First-principles data

Task: estimate the PW91 result for a (100)-oriented surface of Ga3As2Sb in C2, monoclinic (12.4 Å film).
Answer: ionization potential 4.66 eV

Q: What does PW91 give for the (11-20) surface of CdZnO2 in R3m (6.9 Å film)?
A: The ionization potential is 5.80 eV.

Q: What does DFT (PBE) give for a (110)-oriented surface of ZB InP (8.4 Å film)?
A: The ionization potential is 5.24 eV.
Experimentally, the (110) surface of InP (F-43m) has an ionisation energy of 5.85 eV ((110) face, photoemission).

Task: estimate the DFT (PBE) result for a (010)-oriented surface of baddeleyite-type HfO2 (5.2 Å film).
Answer: ionization potential 3.87 eV

Q: What does HSE06@PBE give for an atomically thin sheet of orthorhombic SnSe in Pnma, orthorhombic (2 layers)?
A: The ionization potential is 4.63 eV.
In the lab, SnSe (orthorhombic (GeS-type, Pnma)) shows an ionisation energy of 4.92 eV ((100) face, XPS secondary cut-off).

Q: What does r2SCAN meta-GGA give for a (110)-oriented surface of Ba2AgSb in Fm-3m, cubic (14.8 Å film)?
A: The ionization potential is 3.01 eV.

Task: estimate the PBE0@PBE result for a sheet of MgSn3O4 in I4mm (2 layers) (remark: doubtful).
Answer: ionization potential 6.01 eV

Task: estimate the DFT (PBEsol) result for a thin (001)-oriented layer of KI (about 10 Å thick, with Rb for the outermost K).
Answer: ionization potential 5.46 eV

Q: What does DFT (PBEsol) give for the (010) surface of alpha-V2O5 in Pmmn (11.5 Å film)?
A: The ionization potential is 6.59 eV.

Q: What does DFT (PBE) give for a (100)-oriented surface of Pb4SnSe5 in I4/mmm, tetragonal (4.3 Å film)?
A: The ionization potential is 4.52 eV.

Q: What does r2SCAN meta-GGA give for a (100)-oriented surface of Ba2PdO3 in Immm, orthorhombic (7.7 Å film)?
A: The ionization potential is 1.82 eV.

Q: What does DFT (PBE) give for a (110)-oriented surface of stishovite (SiO2) (8.9 Å film)?
A: The ionization potential is 7.70 eV.
In experiments on SiO2 (amorphous), the ionisation energy is 9.4 eV.

Task: estimate the PBE0@PBE result for the (11-20) surface of CuPt-ordered InAlP2 in R3m (8.0 Å film).
Answer: ionization potential 6.30 eV

Q: What does r2SCAN meta-GGA give for a (110)-oriented surface of Cd3Se2Te in Cmc2_1, orthorhombic (13.0 Å film)?
A: The ionization potential is 5.84 eV.

Task: estimate the DFT (PBE) result for a (11-20)-oriented surface of Ga2NP in P3m1, trigonal (5.3 Å film).
Answer: ionization potential 5.41 eV

Task: estimate the DFT (PBEsol) result for a (110)-oriented surface of ordered Sc0.5In0.5N in P4/mmm, tetragonal (11.4 Å film).
Answer: ionization potential 3.87 eV

Task: estimate the DFT (PBE) result for a (0001)-oriented surface of GaAlO3 in R-3, rhombohedral (13.4 Å film).
Answer: ionization potential 6.54 eV

Q: What does DFT (PBEsol) give for a (010)-oriented surface of MgZn2Se3 in Imm2, orthorhombic (12.2 Å film)?
A: The ionization potential is 6.03 eV.

Q: What does DFT-LDA give for a (0001)-oriented surface of SnO2 in P3_221, trigonal (6.4 Å film)?
A: The ionization potential is 7.97 eV.
Measurements on SnO2 (P42/mnm) find an ionisation energy of 8.6 eV.

Task: estimate the r2SCAN meta-GGA result for a (010)-oriented surface of In2GaAlAs4 in Cm, monoclinic (6.2 Å film).
Answer: ionization potential 5.26 eV

Task: estimate the DFT (PBE) result for a (010)-oriented surface of orthorhombic SnS in Pnma, orthorhombic (4.0 Å film).
Answer: ionization potential 5.10 eV
Experiment gives SnS (Pnma) an ionisation energy of 4.71 eV (single crystal, 300 K, XPS).

Q: What does DFT (PBEsol) give for a (11-20)-oriented surface of ordered MgS0.75Te0.25 in P3m1, trigonal (10.4 Å film)?
A: The ionization potential is 5.54 eV.

Task: estimate the HSE06@PBE result for a (100)-oriented surface of ordered Ge0.5Si0.5O2 in P-42_1m, tetragonal (4.3 Å film).
Answer: ionization potential 10.02 eV

Task: estimate the PBE+D3(BJ) result for an atomically thin sheet of Bi2Sb2Se3S3 in Cm, monoclinic (1 layer) (remark: doubtful).
Answer: ionization potential 5.87 eV

Task: estimate the DFT-LDA result for a (11-20)-oriented surface of PbSnSTe in R3m, rhombohedral (6.5 Å film).
Answer: ionization potential 4.62 eV

Q: What does r2SCAN meta-GGA give for a (001)-oriented surface of rock-salt ScN in Fm-3m, cubic (4.5 Å film)?
A: The ionization potential is 3.43 eV.

Q: What does DFT-LDA give for a (11-20)-oriented surface of InGa2SbAs2 in P3m1, trigonal (4.2 Å film)?
A: The ionization potential is 5.22 eV.

Task: estimate the DFT (PBE) result for a (100)-oriented surface of Al2BN3 in Cmc2_1, orthorhombic (8.9 Å film).
Answer: ionization potential 4.90 eV

Q: What does DFT (PBEsol) give for a (110)-oriented surface of WSiO4 in I4_1md, tetragonal (4.3 Å film)?
A: The ionization potential is 5.73 eV.

Q: What does DFT (PBE) give for a (010)-oriented surface of ZnSnPAs in Cc, monoclinic (8.2 Å film)?
A: The ionization potential is 5.04 eV.

Q: What does r2SCAN meta-GGA give for the (110) surface of CuInTe2 in I-42d (4.5 Å film)?
A: The ionization potential is 4.96 eV.

Task: estimate the rSCAN result for the (100) surface of Te5Se in P2 (11.6 Å film).
Answer: ionization potential 5.27 eV